At the r2SCAN+rVV10 level, NbVN2 [#187] shows a density of states within about 0.2 eV of the Fermi level of 0.127 states/eV per atom.
At the PBEsol level, galena (PbS) [Fm-3m] (at 1 GPa) (remark: without LO-TO splitting) shows a highest zone-center phonon of 79 cm⁻¹. Measurements on PbS (Fm-3m) at ambient pressure find a highest zone-centre phonon of 65 cm⁻¹ (at 300 K).
At the revPBE level, Cd3SnSe4 [#123] shows a density of states within about 0.2 eV of the Fermi level of 0.146 states/eV per atom.
According to LDA, OsO2 [#136] has a volume of 10 Å³ per atom. Experimentally, it has a volume of 10.75 Å³/atom (diffraction).
At the PET-OMat-S (machine-learned potential) level, B2NAs [#115] (+2% equibiaxial strain in (001), other strain components zero) shows an energy relative to the unstrained cell of 11.50 meV/atom and a mean in-plane stress, positive in tension of 9.096 GPa.
At the PBE level, ordered CaTe0.25S0.75 [#221] shows an electron effective mass of 0.40 electron masses.
At the PBEsol level, rhombohedral NaN3 (+0.8% equibiaxial strain in (0001)) shows an energy relative to the unstrained cell of 0.043 meV/atom and a mean in-plane stress, positive in tension of 0.291 GPa.
According to PBE, Si has a Poisson's ratio (Hill average) of 0.215, a longitudinal speed of sound in a polycrystal of 8.694 km/s, a transverse speed of sound in a polycrystal of 5.240 km/s and an elastic Debye temperature of 631.0 K. Experiment gives it a Poisson's ratio of 0.27 (single crystal, in (100) plane), a longitudinal speed of sound of 9.2 km/s, a transverse speed of sound of 5.34 km/s and a Debye temperature of 647 K (calorimetric, low-temperature limit, T to 0 K).
At the PBEsol level, AlB2-type TiB2 [P6/mmm] shows a bulk modulus of 266 GPa. Measurements on it find a bulk modulus of 247.5 GPa.
According to PET-OMAD-S (machine-learned potential), B1 TiC has a shear modulus (Hill average) of 157.2 GPa, a Young's modulus (Hill average) of 396.6 GPa, an elastic constant C11 of 543.1 GPa, an elastic constant C12 of 143.8 GPa, an elastic constant C44 of 133.9 GPa and a highest zone-centre vibration of the computed cell of 593.8 cm⁻¹. When it is measured, the shear modulus is 186 GPa (face centered cubic), the Young's modulus is 440 GPa, the C11 is 500 GPa (cubic, single crystal, 298 K), the C12 is 113 GPa (NaCl structure) and the C44 is 175 GPa (cubic, single crystal, 298 K).
At the GFN1-xTB (tight binding) level, ordered Ga0.5In0.5P [#115] shows a volume of 24 Å³ per atom.
At the PET-OMat-S (machine-learned potential) level, Ni2AgSi [#225] shows a volume of 13 Å³ per atom.